Compound, Space group, Theory, Volume [Å³ per atom], measured
K3Ca2WO6, C2/m, r2SCAN+U, 14.9, -
Co3Ni, P21/m, DFT-r2SCAN, 10.6, -
BaSrZn2Ga2, P-3m1, DFT-r2SCAN, 26.8, -
Nb2FeAl3, P63/mmc, DFT-r2SCAN, 15.1, -
BaZn2InSn, P4/nmm, DFT-r2SCAN, 25.4, -
Ac2Ni2In, Cmmm, DFT-r2SCAN, 25.6, -
K3USn2S6, C2/m, r2SCAN+rVV10, 26.5, -
TaPd5Au2, I4/mmm, DFT-r2SCAN, 15.7, -
H6Si2O, P212121, r2SCAN+rVV10, 11.8, volume 13.08 Å³/atom (diffraction)
Zr2Ni2Sn, Cmmm, DFT-r2SCAN, 17.5, Zr2Ni2Sn (P4/mbm): volume 17.05 Å³/atom (diffraction)
Ti2Cr, I4/mmm, DFT-r2SCAN, 16.4, -
ZrZn11Ga, C2/m, DFT-r2SCAN, 14.7, -
LiAg2PdBr6, P1, r2SCAN+rVV10, 25.8, -
Cs2CuSe2, C2/m, r2SCAN+rVV10, 33.3, -
Ni2PtAl, P4/mmm, DFT-r2SCAN, 12.3, -
Ca2CeMoO6, P21/c, r2SCAN+U, 13.4, -
InNb(PO4)2, C2/m, DFT-r2SCAN, 15.7, -
Rb3Tl3PuBr8, R-3m, r2SCAN+U, 41.6, -
Sr3Pa2MgP6, C2/m, r2SCAN+rVV10, 25.2, -
C2H6ClN3OS, P21/c, r2SCAN+rVV10, 10.6, "volume 10.94 Å³/atom (120 K, diffraction)"
CsErMnCl6, P312, r2SCAN+U+rVV10, 33.0, -
Tm2NpN4, Pbam, DFT-r2SCAN, 13.4, -
Ba2CdO2Br2, C2/m, r2SCAN+rVV10, 25.4, -
K3PmDy2Se6, C2/m, r2SCAN+rVV10, 28.9, -
Zr2Nb2Pd, I4/mmm, DFT-r2SCAN, 19.1, -
In2Ti3S8, C2/m, DFT-r2SCAN, 21.4, -
NaSr2MnH6, Fm-3m, DFT-r2SCAN, 11.3, -
Ta4SnC2As, P-6m2, DFT-r2SCAN, 15.0, -
V3Fe5, Im-3m, DFT-r2SCAN, 12.2, -
Ir4CuGa3, I4/mmm, DFT-r2SCAN, 13.5, -
CaSn4Te5, Immm, r2SCAN+rVV10, 31.9, -
BaSrSiSe4, P21/m, r2SCAN+rVV10, 28.8, -